DFT results

Formula  Symmetry  System  measured  Method  Remark  Result
Co3 Fe4  R3  10 GPa  -  SevenNet-l3i5 (machine-learned potential)  -  volume 11 Å³ per atom
ordered Hf0.25Zr0.75O2  P2  -  -  optB88-vdW  doubtful: it includes the strain energy of another functional's geometry  formation energy -3.8 eV per atom
Au2 Br5 Cs2 F1  Fmm2  -  -  PBE+D3  -  volume 33 Å³ per atom
Al3 Co3 Ta1 Ti1  P-4m2  -  -  PBEsol  -  volume 13 Å³ per atom
Ba1 Hg2 Se7 Si2  Pc  +2% biaxial strain parallel to (001)  -  PBEsol  -  lattice constant a 7.248 Å; lattice constant b 7.714 Å; lattice constant c 14.34 Å; density 5.393 g/cm³; mean distance to the nearest neighbour 2.423 Å; shortest distance from Hg to its first shell of neighbours 2.510 Å
rocksalt lanthanum arsenide  -  4 GPa  LaAs (Fm-3m) at ambient pressure: volume = 29.09 Å³/atom (diffraction)  PBEsol  -  volume 27 Å³ per atom
Cu1 I2 O2 Sr2  I4/mmm  uniaxial [110] strain of -1.6%  -  PBE+D3(BJ)  doubtful  density of states within about 0.2 eV of the Fermi level 0.142 states/eV per atom
Pt2 S7 Se1 Ti2  Cm  -  -  PET-OMat-S (machine-learned potential)  -  bulk modulus 48 GPa
Au3 Ge1  Fm-3m  5 GPa  -  r2SCAN  -  density of states within about 0.2 eV of the Fermi level 0.168 states/eV per atom; mean Fermi velocity 12.67 10⁵ m/s
Fe3 Pd1  P-6m2  -  -  WC  -  calculated band gap 0.0 eV
Hf1 O8 Ti2 Zr1  P2  -  -  PBE  -  formation energy -3.3 eV per atom
Bi2 S3 Sb2 Te3  Cm  -  -  LAK  -  calculated smallest direct gap 0.433 eV